Computed values

We ran rVV10 on C10H6Cl2N2O4 (P-1) ((001) in-plane biaxial strain of -2%) and found that its volume is 11.2 Å³/atom. As measured, unstrained C10H6Cl2N2O4 (P-1) has a volume of 11.90 Å³/atom (150 K, diffraction).
When MnCoSn2 (P6/mmm) (spins parallel) is calculated with PBEsol, the volume is 17.1 Å³/atom.